Relaxed structures from a DFT study of interstitial N in SrBi2Ta2O9 (Cmc21)

They can include metastable forms and reference structures, such as a clean host or a free molecule. Learned potentials proposed many of the starting structures, and made any amorphous part.

A periodic cell (Bi36NO162Sr18Ta36, charge +1, atomic moments summing to 1.6 μB), relaxed in r2SCAN with forces of up to 0.13 eV/Å left:
253
Lattice="12.5713 8.3291 0 12.5713 -8.3291 0 0 0 -16.6749" pbc="T T T"
Bi 17.72 -1.201 -16.516
Bi 7.492 -1.204 -16.368
Bi 5.033 1.584 -16.323
Bi 20.149 1.597 -16.321
Bi 7.563 4.359 -16.31
Bi 17.594 4.363 -16.322
O 10.413 -2.696 -15.511
O 14.766 -2.701 -15.496
O 2.11 0.077 -15.523
O 23.017 0.07 -15.523
O 14.685 2.838 -15.524
O 10.455 2.851 -15.524
O 10.84 -5.508 -15.418
O 14.28 -5.495 -15.404
O 10.816 0.034 -15.402
O 14.247 0.033 -15.412
O 10.874 5.607 -15.415
O 14.278 5.601 -15.412
O 18.853 -2.649 -15.15
O 18.888 0.125 -15.18
O 6.292 -2.67 -15.131
O 6.255 0.096 -15.126
O 6.329 2.863 -15.129
O 18.873 2.899 -15.105
O 12.538 -1.655 -14.176
N 16.582 -0.83 -14.213
O 12.559 -7.165 -14.097
O 3.952 1.774 -14.117
O 21.179 1.775 -14.125
O 12.568 3.932 -14.103
O 16.528 4.529 -14.121
O 8.622 4.551 -14.149
Ta 14.678 -6.927 -14.017
Sr 12.517 -4.23 -13.993
Ta 10.357 -1.366 -14.021
Ta 14.401 -1.433 -14.031
O 8.535 -1.047 -14.043
Sr 12.541 1.43 -14.016
Ta 23.023 1.391 -14.017
Ta 10.473 4.187 -14.024
Ta 14.676 4.178 -14.025
Sr 12.575 6.956 -14.001
Bi 17.719 1.381 -13.568
Bi 7.586 -4.266 -13.522
Bi 17.629 -4.336 -13.54
Bi 5.032 -1.541 -13.539
Bi 20.132 -1.539 -13.541
Bi 7.523 1.235 -13.538
O 16.666 -1.74 -13.344
O 10.476 -2.849 -12.754
O 2.113 -0.085 -12.754
O 10.46 2.698 -12.757
O 14.665 2.69 -12.759
O 14.435 -2.893 -12.741
O 23.023 -0.082 -12.746
O 10.843 -5.612 -12.624
O 14.252 -5.626 -12.615
O 10.886 -0.075 -12.649
O 14.264 -0.086 -12.644
O 10.869 5.499 -12.629
O 14.274 5.494 -12.631
O 18.888 -0.056 -12.381
O 18.899 -2.88 -12.346
O 6.314 -2.834 -12.345
O 6.247 -0.064 -12.333
O 6.316 2.687 -12.329
O 18.889 2.747 -12.328
O 16.5 -4.479 -11.401
O 8.631 0.996 -11.362
O 16.524 1.018 -11.37
O 8.607 -4.514 -11.347
O 3.951 -1.766 -11.34
O 21.196 -1.765 -11.341
Ta 14.683 1.375 -11.252
O 12.568 1.616 -11.327
O 12.571 7.184 -11.316
Sr 12.555 -6.952 -11.208
Ta 10.471 -4.169 -11.225
Ta 14.651 -4.187 -11.235
O 12.525 -3.961 -11.247
Sr 12.544 -1.411 -11.167
Ta 10.48 1.376 -11.247
Sr 12.575 4.149 -11.222
Ta 10.474 6.928 -11.235
Ta 14.671 6.929 -11.242
Bi 7.543 -1.192 -10.763
Bi 5.036 1.563 -10.753
Bi 7.56 4.35 -10.759
Bi 17.637 -1.175 -10.749
Bi 20.155 1.598 -10.722
Bi 17.603 4.369 -10.743
O 10.433 -2.683 -9.966
O 14.674 -2.7 -9.972
O 2.11 0.074 -9.964
O 23.025 0.076 -9.963
O 14.686 2.845 -9.975
O 10.458 2.852 -9.976
O 14.275 0.049 -9.862
O 14.267 5.602 -9.856
O 10.827 -5.503 -9.839
O 14.273 -5.504 -9.847
O 10.864 0.056 -9.848
O 10.877 5.603 -9.85
O 6.303 -2.661 -9.554
O 18.867 -2.673 -9.557
O 6.269 0.113 -9.568
O 18.904 0.12 -9.553
O 6.293 2.888 -9.567
O 18.852 2.89 -9.554
O 8.611 -0.986 -8.551
O 16.526 -1.001 -8.564
O 3.951 1.774 -8.556
O 16.522 4.555 -8.575
O 12.564 -7.178 -8.531
Ta 14.677 -6.929 -8.457
O 12.565 -1.628 -8.536
Ta 10.457 -1.367 -8.451
Ta 14.679 -1.372 -8.466
O 21.185 1.768 -8.549
O 12.578 3.918 -8.536
Ta 10.476 4.179 -8.461
Ta 14.671 4.178 -8.466
O 8.631 4.553 -8.541
Ta 10.469 -6.932 -8.45
Sr 12.565 -4.157 -8.435
Sr 12.576 1.395 -8.442
Sr 12.576 6.952 -8.438
Bi 7.542 -4.318 -7.97
Bi 17.606 -4.324 -7.989
Bi 5.022 -1.551 -7.974
Bi 20.13 -1.557 -7.981
Bi 7.544 1.223 -7.976
Bi 17.611 1.226 -7.976
O 10.447 -2.855 -7.19
O 14.687 -2.849 -7.191
O 2.118 -0.076 -7.185
O 23.025 -0.083 -7.184
O 10.464 2.696 -7.193
O 14.693 2.701 -7.191
O 10.869 -5.609 -7.063
O 14.268 -5.605 -7.069
O 10.874 -0.052 -7.066
O 14.273 -0.05 -7.077
O 10.883 5.498 -7.068
O 14.277 5.499 -7.073
O 6.292 -2.86 -6.78
O 18.85 -2.862 -6.788
O 6.266 -0.08 -6.786
O 18.877 -0.09 -6.789
O 6.298 2.697 -6.786
O 18.845 2.695 -6.778
O 8.62 -4.545 -5.775
O 16.521 -4.544 -5.782
O 12.569 -3.914 -5.755
O 3.951 -1.777 -5.78
O 21.201 -1.78 -5.771
O 8.62 1.011 -5.786
O 16.526 1.006 -5.785
O 12.579 7.188 -5.753
Sr 12.576 -6.947 -5.657
Ta 10.472 -4.175 -5.681
Ta 14.673 -4.173 -5.685
Sr 12.577 -1.392 -5.661
Ta 10.47 1.381 -5.685
Ta 14.676 1.377 -5.686
O 12.575 1.63 -5.75
Sr 12.579 4.153 -5.662
Ta 10.477 6.926 -5.678
Ta 14.671 6.929 -5.679
Bi 7.532 -1.202 -5.2
Bi 17.611 -1.205 -5.216
Bi 5.023 1.577 -5.213
Bi 20.127 1.578 -5.214
Bi 7.548 4.336 -5.231
Bi 17.593 4.347 -5.204
O 10.45 -2.698 -4.409
O 14.686 -2.701 -4.402
O 2.125 0.078 -4.403
O 23.032 0.078 -4.404
O 10.455 2.857 -4.41
O 14.692 2.852 -4.407
O 10.882 -5.494 -4.291
O 14.268 -5.495 -4.293
O 10.868 0.055 -4.295
O 14.28 0.051 -4.295
O 10.887 5.607 -4.29
O 14.271 5.604 -4.29
O 6.291 -2.682 -4.004
O 18.862 -2.68 -4.025
O 6.258 0.098 -4.005
O 18.88 0.101 -4.026
O 6.303 2.874 -4.016
O 18.842 2.866 -4.002
O 12.579 -7.175 -2.972
O 12.567 -1.619 -2.972
O 8.609 -1.006 -3.005
O 16.53 -1.001 -2.987
O 3.948 1.802 -3.005
O 21.2 1.79 -3.007
O 12.571 3.917 -2.976
O 16.521 4.546 -2.995
O 8.63 4.569 -3.01
Ta 10.475 -6.917 -2.904
Ta 14.671 -6.919 -2.903
Sr 12.576 -4.142 -2.884
Ta 10.459 -1.368 -2.917
Ta 14.683 -1.368 -2.905
Sr 12.57 1.396 -2.886
Ta 10.48 4.181 -2.905
Ta 14.67 4.177 -2.9
Sr 12.576 6.96 -2.881
Bi 20.168 -1.578 -2.495
Bi 17.629 1.255 -2.47
Bi 7.544 -4.322 -2.428
Bi 17.603 -4.34 -2.446
Bi 5.012 -1.557 -2.442
Bi 7.534 1.231 -2.435
O 10.474 -2.833 -1.621
O 14.673 -2.838 -1.614
O 2.126 -0.068 -1.628
O 23.038 -0.063 -1.627
O 10.45 2.708 -1.627
O 14.668 2.701 -1.621
O 10.881 -5.586 -1.514
O 14.265 -5.594 -1.507
O 10.851 -0.039 -1.525
O 14.256 -0.048 -1.52
O 10.884 5.505 -1.518
O 14.267 5.504 -1.516
O 18.861 -2.824 -1.257
O 18.936 -0.055 -1.292
O 6.302 -2.836 -1.227
O 6.25 -0.075 -1.236
O 6.301 2.703 -1.241
O 18.843 2.707 -1.228
O 21.2 -1.772 -0.252
O 16.516 0.99 -0.255
O 8.617 -4.517 -0.243
O 16.525 -4.539 -0.241
O 12.575 -3.901 -0.15
O 3.949 -1.781 -0.229
Sr 12.526 -1.386 -0.175
O 8.603 1.02 -0.239
O 12.555 1.612 -0.183
O 12.577 7.189 -0.194
Sr 12.568 -6.946 -0.099
Ta 10.468 -4.167 -0.123
Ta 14.679 -4.174 -0.122
Ta 10.453 1.381 -0.129
Ta 14.678 1.365 -0.129
Sr 12.575 4.147 -0.106
Ta 10.473 6.931 -0.131
Ta 14.67 6.933 -0.125

A periodic cell (Bi36NO162Sr18Ta36, charge +3), relaxed in r2SCAN with forces of up to 0.17 eV/Å left:
253
Lattice="12.5713 8.3291 0 12.5713 -8.3291 0 0 0 -16.6749" pbc="T T T"
Bi 7.507 4.284 -16.409
Bi 17.56 4.385 -16.397
Bi 7.543 -1.203 -16.307
Bi 5.027 1.497 -16.339
Bi 20.118 1.563 -16.284
Bi 17.568 -1.163 -16.173
O 10.446 -2.706 -15.515
O 14.696 -2.72 -15.511
O 2.088 0.065 -15.523
O 23.014 0.072 -15.514
O 10.389 2.849 -15.52
O 14.659 2.848 -15.516
O 10.879 -5.51 -15.401
O 14.26 -5.516 -15.39
O 14.267 0.043 -15.398
O 10.864 0.051 -15.394
O 10.828 5.597 -15.395
O 14.271 5.594 -15.389
O 6.27 -2.708 -15.113
O 18.847 -2.748 -15.118
O 6.259 0.063 -15.1
O 6.294 2.835 -15.136
O 18.802 2.909 -15.142
O 18.817 0.181 -14.984
O 21.187 1.816 -14.158
O 12.576 -1.632 -14.099
O 8.607 -1.035 -14.092
O 16.509 -0.986 -14.103
O 3.944 1.74 -14.123
O 12.519 3.912 -14.109
O 16.526 4.443 -14.059
O 12.561 -7.173 -14.045
Sr 12.559 -4.16 -14.029
Ta 10.473 -1.366 -14.019
Ta 14.662 -1.389 -14.001
Ta 2.091 1.36 -14.035
Sr 12.575 1.379 -13.971
Ta 23.015 1.399 -14.01
Ta 10.505 4.151 -13.999
Ta 14.668 4.174 -14.009
O 8.608 4.592 -14.012
Sr 12.545 6.945 -13.991
Bi 7.506 -4.196 -13.671
Bi 17.526 1.538 -13.685
Bi 17.605 -4.437 -13.638
Bi 20.212 -1.819 -13.557
Bi 4.99 -1.551 -13.502
Bi 7.55 1.171 -13.49
O 14.585 2.696 -12.751
O 14.692 -2.86 -12.721
O 10.509 -2.844 -12.749
O 2.099 -0.095 -12.743
O 22.986 -0.087 -12.736
O 10.434 2.682 -12.74
O 10.809 -5.602 -12.604
O 14.31 -5.624 -12.609
O 10.861 -0.064 -12.618
O 14.262 -0.064 -12.611
O 10.892 5.489 -12.624
O 14.243 5.49 -12.626
O 18.909 2.712 -12.443
O 6.292 -2.852 -12.346
O 18.782 -2.9 -12.346
O 6.234 -0.104 -12.306
O 6.262 2.66 -12.324
O 19.145 0.074 -12
O 16.545 1.133 -11.494
O 21.199 -1.901 -11.366
O 8.607 0.976 -11.35
O 8.61 -4.294 -11.3
O 12.572 -3.931 -11.328
O 3.934 -1.77 -11.345
O 12.532 1.599 -11.275
O 12.548 7.171 -11.298
Sr 12.529 -6.992 -11.226
O 16.523 -4.383 -11.175
Ta 14.594 -4.25 -11.239
Ta 10.527 -4.121 -11.239
Sr 12.583 -1.364 -11.197
Ta 10.47 1.361 -11.221
Ta 14.725 1.36 -11.245
Sr 12.572 4.123 -11.203
Ta 10.455 6.901 -11.229
Ta 14.651 6.913 -11.231
N 18.704 -0.374 -10.91
Bi 17.061 -2.099 -10.778
Bi 7.536 -1.271 -10.755
Bi 20.485 1.992 -10.807
Bi 5.038 1.483 -10.722
Bi 7.523 4.245 -10.719
Bi 17.596 4.318 -10.725
O 14.625 -2.727 -9.976
O 2.085 0.06 -9.958
O 22.979 0.066 -9.968
O 14.673 2.85 -9.972
O 10.409 2.85 -9.962
O 10.835 -5.497 -9.875
O 10.549 -2.681 -9.947
O 19.152 0.134 -9.859
O 14.234 -5.534 -9.838
O 10.842 0.047 -9.815
O 14.332 0.05 -9.843
O 10.861 5.592 -9.832
O 14.263 5.592 -9.84
O 18.691 -2.861 -9.576
O 18.941 2.915 -9.625
O 6.273 -2.678 -9.538
O 6.254 0.041 -9.549
O 6.318 2.75 -9.502
O 16.539 -1.213 -8.714
O 21.21 1.853 -8.58
O 8.59 4.53 -8.552
O 16.527 4.504 -8.572
O 12.531 -7.195 -8.539
O 12.604 -1.611 -8.502
O 8.607 -1.07 -8.542
Sr 12.59 1.381 -8.451
O 3.932 1.699 -8.528
O 12.551 3.906 -8.525
Ta 10.468 4.157 -8.453
Ta 14.671 4.159 -8.463
Ta 10.482 -6.946 -8.441
Sr 12.555 -4.157 -8.4
Ta 10.455 -1.374 -8.432
Ta 14.653 -1.396 -8.431
Ta 2.082 1.368 -8.44
Sr 12.559 6.923 -8.434
Bi 5.015 -1.567 -7.964
Bi 7.521 1.191 -7.974
Bi 17.57 -4.432 -7.905
Bi 7.532 -4.31 -7.92
Bi 20.136 -1.691 -7.844
Bi 17.539 1.233 -7.768
O 10.47 -2.868 -7.177
O 14.686 -2.887 -7.177
O 2.053 -0.103 -7.173
O 22.978 -0.083 -7.187
O 10.459 2.679 -7.173
O 14.693 2.681 -7.201
O 10.871 -5.615 -7.057
O 14.254 -5.628 -7.062
O 14.363 -0.073 -7.057
O 10.846 5.484 -7.067
O 14.271 5.482 -7.058
O 10.878 -0.061 -7.048
O 6.263 -0.123 -6.772
O 18.859 -0.135 -6.803
O 18.797 2.698 -6.762
O 18.817 -2.952 -6.728
O 6.264 -2.868 -6.738
O 6.303 2.623 -6.731
O 21.167 -1.798 -5.862
O 8.608 -4.556 -5.754
O 16.547 1.087 -5.83
O 12.617 1.611 -5.756
O 16.508 -4.601 -5.744
Ta 10.465 -4.189 -5.663
Ta 14.659 -4.198 -5.661
O 12.568 -3.938 -5.731
O 3.935 -1.757 -5.721
O 8.609 0.992 -5.73
Ta 10.438 1.357 -5.668
Ta 14.626 1.394 -5.653
Sr 12.543 4.149 -5.654
Ta 10.478 6.919 -5.67
Ta 14.665 6.903 -5.663
O 12.511 7.159 -5.747
Sr 12.56 -6.964 -5.637
Sr 12.58 -1.41 -5.637
Bi 7.528 -1.25 -5.194
Bi 5.004 1.508 -5.166
Bi 17.569 4.329 -5.152
Bi 17.603 -1.279 -5.109
Bi 20.131 1.56 -5.114
Bi 7.524 4.249 -5.131
O 10.459 -2.705 -4.399
O 14.692 -2.71 -4.403
O 2.063 0.064 -4.402
O 22.97 0.063 -4.405
O 10.471 2.837 -4.403
O 14.703 2.866 -4.406
O 10.858 -5.514 -4.28
O 14.252 -5.518 -4.269
O 10.891 0.046 -4.282
O 14.323 0.055 -4.278
O 10.812 5.593 -4.28
O 14.233 5.596 -4.277
O 6.294 -2.702 -3.972
O 18.836 -2.72 -3.972
O 6.265 0.055 -3.983
O 18.873 0.07 -3.966
O 6.271 2.823 -3.966
O 18.827 2.865 -3.971
O 12.53 -7.203 -2.96
O 12.586 -1.631 -2.966
O 16.537 -1.052 -2.991
O 8.622 -1.003 -2.99
O 3.935 1.721 -2.973
O 21.169 1.771 -3.015
O 12.559 3.911 -2.965
O 8.596 4.487 -2.966
O 16.5 4.568 -2.969
Ta 14.652 -6.944 -2.889
Sr 12.554 -4.164 -2.863
Ta 10.466 -1.382 -2.891
Ta 14.673 -1.4 -2.88
Sr 12.563 1.379 -2.853
Ta 23.034 1.388 -2.885
Ta 10.454 4.157 -2.885
Ta 14.652 4.171 -2.881
Sr 12.543 6.934 -2.865
Bi 17.564 -4.365 -2.388
Bi 7.529 -4.336 -2.406
Bi 20.099 -1.565 -2.358
Bi 5.018 -1.544 -2.439
Bi 7.553 1.187 -2.421
Bi 17.599 1.194 -2.357
O 10.45 -2.865 -1.622
O 14.687 -2.877 -1.619
O 2.078 -0.101 -1.623
O 22.992 -0.092 -1.62
O 10.449 2.677 -1.619
O 14.681 2.683 -1.627
O 10.837 -5.615 -1.5
O 14.247 -5.628 -1.5
O 10.872 -0.067 -1.498
O 14.29 -0.065 -1.498
O 10.846 5.487 -1.503
O 14.242 5.483 -1.49
O 6.284 -2.854 -1.217
O 18.832 -2.917 -1.219
O 6.263 -0.091 -1.211
O 18.875 -0.095 -1.163
O 6.303 2.673 -1.196
O 18.823 2.702 -1.201
O 8.601 -4.564 -0.164
O 16.509 -4.593 -0.215
O 12.564 -3.935 -0.178
O 3.932 -1.776 -0.216
O 21.163 -1.788 -0.2
O 8.611 0.966 -0.222
O 16.521 1.017 -0.158
O 12.558 1.622 -0.179
O 12.548 7.162 -0.174
Sr 12.546 -6.962 -0.093
Ta 10.455 -4.184 -0.107
Ta 14.664 -4.197 -0.108
Sr 12.57 -1.409 -0.092
Ta 10.457 1.366 -0.113
Ta 14.653 1.367 -0.104
Sr 12.546 4.145 -0.091
Ta 10.447 6.915 -0.106
Ta 14.645 6.909 -0.127

A periodic cell (Bi36NO162Sr18Ta36, charge +5), relaxed in r2SCAN:
253
Lattice="12.5713 8.3291 0 12.5713 -8.3291 0 0 0 -16.6749" pbc="T T T"
Bi 17.598 -1.278 -16.259
Bi 7.534 -1.182 -16.269
Bi 5.021 1.552 -16.311
Bi 20.052 1.568 -16.287
Bi 7.558 4.287 -16.252
Bi 17.533 4.369 -16.239
O 10.481 -2.667 -15.526
O 14.65 -2.696 -15.529
O 2.085 0.098 -15.521
O 23.038 0.105 -15.521
O 10.461 2.881 -15.522
O 14.676 2.888 -15.53
O 10.837 -5.476 -15.403
O 14.269 -5.477 -15.418
O 10.885 0.086 -15.407
O 14.259 0.078 -15.397
O 10.868 5.628 -15.388
O 14.269 5.636 -15.406
O 6.288 -2.668 -15.091
O 18.845 -2.703 -15.095
O 6.248 0.104 -15.092
O 18.859 0.088 -15.108
O 6.29 2.86 -15.099
O 18.778 2.876 -15.106
O 12.56 -7.139 -14.076
O 12.575 -1.606 -14.083
O 8.623 -0.981 -14.11
O 16.515 -1.023 -14.134
O 3.951 1.786 -14.102
O 21.163 1.772 -14.126
O 12.573 3.945 -14.084
O 8.614 4.554 -14.087
O 16.51 4.568 -14.124
Ta 10.443 -6.905 -14.004
Ta 14.671 -6.901 -14.015
Sr 12.571 -4.141 -13.975
Ta 14.652 -1.368 -14.004
Ta 10.479 -1.339 -14.014
Sr 12.555 1.417 -13.956
Ta 10.473 4.192 -14.008
Ta 14.644 4.205 -14.002
Sr 12.571 6.988 -13.983
Bi 7.514 -4.299 -13.555
Bi 7.55 1.24 -13.559
Bi 17.554 1.22 -13.555
Bi 17.568 -4.325 -13.536
Bi 20.123 -1.551 -13.531
Bi 5.004 -1.523 -13.528
O 10.474 -2.827 -12.745
O 14.685 -2.832 -12.725
O 23.016 -0.056 -12.741
O 2.102 -0.041 -12.731
O 10.459 2.715 -12.737
O 14.677 2.722 -12.741
O 10.852 -5.58 -12.625
O 14.282 -5.573 -12.631
O 10.868 -0.031 -12.621
O 14.278 -0.034 -12.626
O 10.875 5.519 -12.623
O 14.274 5.528 -12.622
O 18.814 2.686 -12.378
O 6.273 -2.852 -12.345
O 18.827 -2.844 -12.341
O 18.86 -0.065 -12.332
O 6.264 -0.047 -12.336
O 6.311 2.719 -12.345
O 8.603 -4.499 -11.355
O 16.524 1.026 -11.351
Sr 12.592 -6.922 -11.266
O 16.529 -4.548 -11.335
Ta 10.446 -4.139 -11.256
O 12.58 -3.923 -11.278
O 21.183 -1.755 -11.338
O 3.949 -1.731 -11.334
O 8.61 1.001 -11.335
O 12.565 1.635 -11.28
O 12.572 7.211 -11.298
Ta 14.676 -4.159 -11.227
Ta 2.092 -1.373 -11.232
Sr 12.572 -1.379 -11.208
Ta 10.462 1.398 -11.229
Ta 14.676 1.398 -11.232
Sr 12.571 4.171 -11.206
Ta 10.466 6.934 -11.248
Bi 7.563 -1.155 -10.798
Bi 17.592 -1.189 -10.787
Bi 5.045 1.565 -10.829
Bi 20.034 1.584 -10.85
Bi 7.541 4.323 -10.849
Bi 17.529 4.376 -10.825
O 10.45 -2.69 -9.958
O 23.031 0.083 -9.957
O 10.414 2.876 -9.96
O 14.687 2.871 -9.958
O 10.839 -5.492 -9.851
O 14.718 -2.7 -9.93
O 2.131 0.089 -9.933
O 10.861 5.627 -9.851
O 14.271 5.62 -9.853
O 14.291 -5.503 -9.836
O 10.848 0.072 -9.845
O 14.322 0.063 -9.838
O 18.839 2.962 -9.666
O 18.844 -2.705 -9.611
O 6.23 -2.625 -9.597
O 6.264 0.091 -9.558
O 18.831 0.128 -9.584
O 6.323 2.86 -9.603
O 12.573 -1.592 -8.563
O 8.601 -1.033 -8.557
O 16.515 4.579 -8.56
O 12.589 -7.18 -8.52
Ta 10.615 -6.919 -8.509
Sr 12.586 -4.108 -8.459
Ta 10.465 -1.345 -8.467
Ta 2.163 1.428 -8.459
O 4.002 1.777 -8.529
O 12.545 3.945 -8.542
Ta 10.486 4.196 -8.459
Ta 14.683 4.203 -8.458
O 8.621 4.627 -8.53
Sr 12.585 6.942 -8.461
Ta 14.655 -1.352 -8.445
O 16.529 -1.01 -8.403
Sr 12.571 1.415 -8.44
O 21.216 1.709 -8.382
Bi 7.438 -4.077 -8.212
Bi 17.604 -4.375 -8.1
Bi 20.179 -1.649 -8.148
Bi 5.01 -1.421 -8.079
Bi 7.565 1.236 -7.983
Bi 17.515 1.22 -8
O 10.527 -2.817 -7.174
O 2.15 -0.038 -7.154
O 23.073 -0.027 -7.153
O 10.434 2.733 -7.178
O 14.654 2.732 -7.178
O 10.923 -5.598 -7.07
O 14.296 -5.573 -7.071
O 14.595 -2.819 -7.14
O 10.855 -0.027 -7.078
O 14.228 -0.026 -7.065
O 10.914 5.537 -7.073
O 14.257 5.536 -7.069
O 18.93 2.7 -6.989
O 6.246 -2.779 -6.877
O 18.806 -2.817 -6.868
O 18.878 -0.077 -6.808
O 6.232 -0.013 -6.777
O 6.322 2.735 -6.825
Bi 20.615 1.581 -6.331
O 8.651 -4.594 -5.987
O 21.205 -1.762 -5.894
O 16.51 1.004 -5.866
O 16.551 -4.42 -5.799
O 8.603 1.011 -5.792
Sr 12.615 -6.903 -5.702
Ta 14.701 -4.154 -5.67
Ta 10.486 -4.138 -5.705
O 3.937 -1.84 -5.721
Sr 12.559 -1.382 -5.657
Ta 23.024 -1.401 -5.694
Ta 10.469 1.395 -5.686
Ta 14.682 1.385 -5.688
O 12.541 1.638 -5.729
Sr 12.573 4.148 -5.666
Ta 14.607 6.957 -5.665
O 12.603 7.237 -5.699
O 12.543 -3.972 -5.644
Bi 17.605 -1.449 -5.596
Bi 5.115 1.633 -5.271
Bi 17.511 4.619 -5.271
Bi 7.585 -1.13 -5.167
Bi 7.595 4.408 -5.154
O 10.389 -2.697 -4.408
O 14.698 -2.687 -4.382
O 2.158 0.094 -4.372
O 22.922 0.083 -4.394
O 10.424 2.871 -4.402
O 14.671 2.864 -4.406
O 10.706 -5.522 -4.267
O 14.325 -5.515 -4.275
O 10.831 0.063 -4.293
O 14.281 0.064 -4.288
O 10.865 5.623 -4.297
O 14.252 5.607 -4.289
O 18.899 -2.45 -4.134
O 6.3 -2.658 -3.997
O 6.279 0.161 -4.006
O 19.398 2.521 -3.961
O 6.324 2.95 -4.003
O 19.586 0.366 -3.901
N 19.983 1.492 -3.538
O 16.526 4.599 -3.06
O 12.527 -7.199 -3.001
O 12.532 -1.601 -2.975
O 8.591 -0.995 -3.011
O 8.602 4.594 -3.029
Ta 10.68 -6.975 -2.917
Sr 12.571 -4.104 -2.902
Ta 10.461 -1.354 -2.9
Ta 14.695 -1.336 -2.9
O 16.524 -0.909 -2.88
Ta 2.226 1.432 -2.886
Sr 12.553 1.401 -2.909
O 4.033 1.772 -2.854
O 12.545 3.942 -2.943
Ta 10.49 4.181 -2.897
Ta 14.698 4.184 -2.906
Sr 12.594 6.889 -2.856
O 20.965 1.617 -2.739
Bi 17.586 -4.323 -2.36
Bi 5.011 -1.456 -2.395
Bi 7.531 1.27 -2.41
Bi 20.219 -1.647 -2.266
Bi 7.596 -4.072 -2.125
Bi 17.325 1.172 -2.136
O 10.411 -2.849 -1.639
O 14.643 -2.834 -1.629
O 2.071 -0.05 -1.631
O 22.997 -0.081 -1.634
O 10.416 2.712 -1.623
O 14.757 2.695 -1.649
O 10.762 -5.621 -1.518
O 14.227 -5.603 -1.53
O 10.829 -0.027 -1.495
O 14.238 -0.029 -1.508
O 10.824 5.513 -1.504
O 14.289 5.502 -1.504
O 18.854 -2.891 -1.185
O 18.84 -0.057 -1.214
O 6.26 -0.028 -1.207
O 6.298 2.711 -1.196
O 18.807 2.787 -1.228
O 6.282 -2.728 -1.148
O 16.508 -4.519 -0.268
O 8.578 -4.407 -0.168
O 12.528 -3.935 -0.229
O 21.184 -1.76 -0.173
O 3.951 -1.693 -0.238
O 16.486 1.021 -0.202
O 8.578 1.063 -0.152
O 12.579 1.682 -0.216
O 12.549 7.188 -0.213
Ta 14.66 -4.158 -0.137
Ta 10.498 -4.146 -0.099
Ta 2.096 -1.379 -0.118
Sr 12.559 -1.39 -0.11
Ta 23.054 -1.378 -0.093
Ta 10.415 1.395 -0.114
Ta 14.545 1.41 -0.095
Sr 12.55 4.206 -0.091
Sr 12.579 -6.933 -0.045
